Calculated properties

| crystal | space group | system | theory | remark | result | measured |
|---|---|---|---|---|---|---|
| SrLaIr | Cmcm | - | MACE-MPA-0 (machine-learned potential) | - | Voigt–Reuss–Hill shear modulus 15.31 GPa; polycrystalline Young's modulus (Hill) 40.96 GPa; Poisson's ratio (Voigt–Reuss–Hill average) 0.337; isotropic aggregate VP 3.005 km/s; polycrystalline transverse sound velocity 1.488 km/s; Debye temperature from elastic constants 154.2 K | - |
| FrRb2TaO4 | I-42m | biaxially strained by +1% in the (001) plane | r2SCAN meta-GGA | - | lowest zone-centre optic mode frequency (negative when imaginary) 10.41 cm^-1; average high-frequency dielectric constant 2.703; isotropically averaged refractive index n(λ → ∞) 1.644; ne − no 0.002 | - |
| ZrPd3Au2 | Cmmm | +2% biaxial strain in the (001) plane, other dimensions held | OFR2 | - | average DOS within approximately ±0.2 eV of the Fermi level 0.346 states/eV per atom; elastic strain energy 14.25 meV atom⁻¹; half-trace of the in-plane stress tensor (compression negative) 6.804 GPa | - |
| W2MoAl | Ama2 | - | HSE06 hybrid DFT | - | theoretical E_gap 0.0 eV | - |
| In4GaAsSb4 | R3m | at 3 GPa | PET-OMat-S (machine-learned potential) | - | average volume per atom 32 Å3/atom | - |
| TiTaZn4 | P4/mmm | - | DFT (PBEsol) | - | lowest zone-centre optic mode frequency (negative when imaginary) 87.13 cm^-1; ρab (phonon-limited, 300 K) 9.151 μΩ cm; c-axis ρe-ph at 300 K 27.56 μΩ cm; electron-phonon coupling strength λ 0.231; electron MFP at 300 K 12.50 nm | - |
| MnFeAl2 | P4/mmm | biaxially strained by +2% in the (100) plane | HSE06 hybrid DFT | - | magnetic moment 1.5 μ_B/atom | unstrained MnFeAl2 (alloy, Pm-3m): saturation moment per atom 0.44 μB (2 K, SQUID) |
| MoNb6Pd | I4/mmm | - | r²SCAN+rVV10 | - | average volume per atom 17 Å3/atom | - |
| InGa3Te3S | P3m1 | biaxially strained by +2% in the (0001) plane | PET-OMAD-S+D3(BJ) (machine-learned potential) | without LO-TO splitting | highest-frequency Γ mode without LO–TO splitting 284 cm^-1 | - |
| BaSrLaTaO6 | Cm | - | HSE06 hybrid DFT | - | lowest zone-centre optic mode frequency (negative when imaginary) 27.36 cm^-1 | - |
| B19 WIr | Pmma | - | HSE06 hybrid DFT | - | average DOS within approximately ±0.2 eV of the Fermi level 0.490 states/eV per atom; average vF 6.427 10⁵ m/s | - |
| Ca3VO4 | P2/c | - | r2SCAN meta-GGA | doubtful | hole conductivity effective mass (directional harmonic mean) 4.043 mₑ | - |